Simulation summary

Q: What does LDA give for monoclinic ordered Sn<sub>0.5</sub>Ge<sub>0.5</sub>Se (No. 6) (+1.2% shear strain between [001] and [010])?
A: The strain energy per atom is 0.153 meV atom⁻¹ and the shear stress component is 0.169 GPa.

Q: What does PBEsol give for a two-dimensional crystal of ordered Zr<sub>0.5</sub>Ti<sub>0.5</sub>Se<sub>2</sub> (-0.5% biaxial strain in its plane)?
A: The D(E) averaged from about 0.2 eV below to about 0.2 eV above E<sub>F</sub> is 0.186 states/eV per atom, the strain energy per atom is 0.558 meV atom⁻¹ and the average in-plane stress σ<sub>2D</sub> (+ tensile, − compressive) is -0.426 N/m.

Q: What does WC give for a two-dimensional crystal of ordered Hf<sub>0.5</sub>Zr<sub>0.5</sub>BiBr (+1% biaxial strain in its plane)?
A: The calculated electronic band gap is 0.00 eV.

Q: What does PBE give for orthorhombic Pr<sub>2</sub>Mn<sub>5</sub>Si<sub>4</sub> (praseodymium manganese silicide) (No. 69)?
A: The formation energy per atom is -0.37 eV per atom.

Experiment gives NiWO4 (P2/c) a formation enthalpy of -1128.8 kJ/mol (monoclinic, 298 K).
Task: estimate the PBEsol result for NiWO4 (P2/c) (remark: doubtful: it includes the strain energy of another functional's geometry).
Answer: formation energy per atom -1.68 eV per atom

Q: What does LDA give for BaSrHf2O6 (P4/mmm)?
A: The calculated electronic band gap is 3.56 eV.

Task: estimate the SCAN result for monoclinic ordered Mg<sub>0.4</sub>Hg<sub>0.6</sub>S<sub>0.2</sub>Te<sub>0.8</sub> (No. 8) (remark: doubtful).
Answer: reciprocal of the direction-averaged inverse hole effective mass 0.108 m0

Measurements on LuTaO4 (P2/c) at ambient pressure find a volume of 11.92 Å³/atom (diffraction).
Task: estimate the PBEsol result for LuTaO4 (P-4m2) (at 2.5 GPa).
Answer: V/N 10.7 Å^3/atom

Q: What does PBE give for cubic V<sub>6</sub>Co<sub>16</sub>Ge<sub>7</sub> (vanadium cobalt germanide) (No. 225)?
A: The total magnetic moment per atom is 0.00 μB per atom.

Q: What does PET-OMAD-S+D3(BJ) (machine-learned potential) give for TlGaSSe (P-6m2)?
A: The lowest q = 0 optical phonon frequency ν<sub>opt</sub> (minus sign if imaginary) is 21.61 1/cm.

Q: What does rev-vdW-DF2 give for trigonal ScGeBi<sub>3</sub>Se<sub>7</sub> (No. 156) (+5.4% shear strain between [0001] and [11-20]) (remark: doubtful: the cell may not be fully relaxed)?
A: The calculated electronic band gap is 0.57 eV.

Q: What does PBE give for orthorhombic AgSb<sub>2</sub>Au (No. 65) (at 1.5 GPa)?
A: The D(E) averaged from about 0.2 eV below to about 0.2 eV above E<sub>F</sub> is 0.396 states/eV per atom and the average Fermi velocity is 11.82 10⁵ m/s.

In the lab, unstrained ZnO (P63mc) shows a volume of 11.90 Å³/atom (298 K, diffraction).
Q: What does SevenNet-l3i5 (machine-learned potential) give for body-centered tetragonal zinc(II) oxide (+2% uniaxial strain along [001])?
A: The V/N is 13.0 Å^3/atom.

Experiment gives unstrained ZnS (wurtzite 10H, P63mc) a = 3.824, c = 31.2 Å. Experiment gives unstrained ZnS (wurtzite, P63mc) a density of 4.1 g/cm³ (300 K).
Task: estimate the PBEsol result for 10H-zinc(II) sulfide (No. 186) (-1.5% uniaxial strain along [11-20]).
Answer: a-axis lattice constant 3.789 Å, lattice constant c 31.02 Å, ρ 4.239 g cm⁻³, avg. NN distance r<sub>NN</sub> 2.312 Å, minimum first-shell coordination distance d<sub>min</sub> of S 2.312 Å and longest S bond length in the first coordination shell 2.321 Å

Q: What does r2SCAN give for tetragonal Fe-Co-Pt compound Fe<sub>3</sub>Co<sub>2</sub>Pt (No. 123) (remark: doubtful: it includes the strain energy of another functional's geometry)?
A: The formation energy per atom is -0.20 eV per atom.

Task: estimate the r2SCAN result for tetragonal ordered Ga<sub>0.8</sub>Al<sub>0.2</sub>P (No. 119).
Answer: V/N 20.3 Å^3/atom

Task: estimate the PBE result for ZrO2 (Pca21) (+2.25% uniaxial strain along [001]).
Answer: strain energy per atom 5.554 meV atom⁻¹ and stress along the uniaxial loading direction (positive for tension) 6.934 GPa

Task: estimate the PBE result for nordenskiöldine (CaB<sub>2</sub>SnO<sub>6</sub>) (-1% biaxial strain in the (10-10) plane).
Answer: strain energy per atom 1.736 meV atom⁻¹ and avg. in-plane stress (+ = tension) -2.118 GPa

Q: What does rev-vdW-DF2 give for half-Heusler titanium cobalt antimonide?
A: The m<sub>e</sub>* is 2.23 m0.

Task: estimate the Stillinger-Weber (force field) result for rhombohedral ordered HgS<sub>0.2</sub>Se<sub>0.8</sub> (No. 160) (+2% uniaxial strain along [0001]).
Answer: strain energy per atom 2.141 meV atom⁻¹ and stress along the uniaxial loading direction (positive for tension) 1.260 GPa

Task: estimate the PBE result for orthorhombic Au-Zn-Sn compound AuZn<sub>2</sub>Sn<sub>2</sub> (No. 37) (+1.5% uniaxial strain along [010]) (remark: doubtful).
Answer: strain energy per atom 0.641 meV atom⁻¹

Q: What does SevenNet-l3i5 (machine-learned potential) give for trigonal Sr<sub>3</sub>Nb<sub>2</sub>TiO<sub>9</sub> (strontium niobium titanium oxide) (No. 164)?
A: The formation energy per atom is -2.89 eV per atom.

Task: estimate the PET-OMat-S (machine-learned potential) result for cubic Li-Bi compound Li<sub>2</sub>Bi (No. 227).
Answer: V/N 21.3 Å^3/atom

Q: What does PBE give for orthorhombic Mg-Y-Fe-Zn compound Mg<sub>3</sub>YFeZn (No. 65)?
A: The V/N is 20.5 Å^3/atom.